Calculated properties

PET-OMat-S (machine-learned potential) gives Y3InC (space group Pm-3m) (-1.2% biaxial strain in the (110) plane) (remark: without LO-TO splitting) a top zone-centre optical mode of 349 1/cm.
PET-OMAD-S (machine-learned potential) gives ordered Cd0.25Zn0.75S (space group P3m1) (biaxial ε_∥ = -1%, (0001) plane) a mean atomic volume of 20.2 Å3/atom.
DFT (PBE) predicts that CrMoC2 (space group R-3m) has a density of states within about 0.2 eV of the Fermi energy of 0.508 states/eV per atom, an average electron speed at the Fermi level of 3.719 10⁵ m/s, a spin polarization near E_F of 28.61 % and a maximum spin magnetic moment on a single atom of 1.842 μB.
HSE06 hybrid DFT predicts that a sheet of BiSbSeTe2 (+4% biaxial strain in its plane) has a theoretical VBM–CBM gap of 0.77 eV.
SevenNet-0+D3(BJ) (machine-learned potential) gives YScInN3 (space group P3m1) an elastic stiffness constant C44 of 76.46 GPa, a VRH Poisson's ratio of 0.288, a polycrystalline longitudinal sound velocity of 6.456 km s⁻¹, an aggregate shear-wave velocity V_S of 3.523 km s⁻¹ and a Θ_D (elastic) of 501.6 K.
HSEsol predicts that VNCl (space group Cmmm) (under 6 GPa) has a theoretical VBM–CBM gap of 0.00 eV.
DFT-LDA predicts that ordered MoS1.5Se0.5 (space group C2/m) (biaxial ε_∥ = +1.6%, (100) plane) has a theoretical VBM–CBM gap of 0.59 eV. Experiment gives MoS1.5Se0.5 (alloy, P63/mmc) an optical gap of 1.79 eV (1 layer, photoluminescence).
WC predicts that orthorhombic Cu2GeSe3 (space group Imm2) (biaxial ε_∥ = +1%, (001) plane) has a theoretical VBM–CBM gap of 0.00 eV. As measured, unstrained Cu2GeSe3 (Imm2) has a band gap of 0.78 eV (direct).
DFT (PBEsol) gives beta-Si3N4 (biaxial ε_∥ = -1.5%, (10-10) plane) an electron effective mass m* of 0.68 m₀. In the lab, Si3N4 (amorphous) shows an electron mass of 0.5 m_e (film, approximate value).
vdW-DF-cx gives CuGeO2 (space group P4/nmm) (in the SnGeO2 lattice) a density of states within about 0.2 eV of the Fermi energy of 0.249 states/eV per atom.
HSE06 hybrid DFT predicts that FeHf2NbO8 (space group Cmm2) has a maximum spin magnetic moment on a single atom of 4.250 μB.
rev-vdW-DF2 gives Sn4Se5Te3 (space group Pm) a density of states within about 0.4 eV of the Fermi energy of 0.339 states/eV per atom.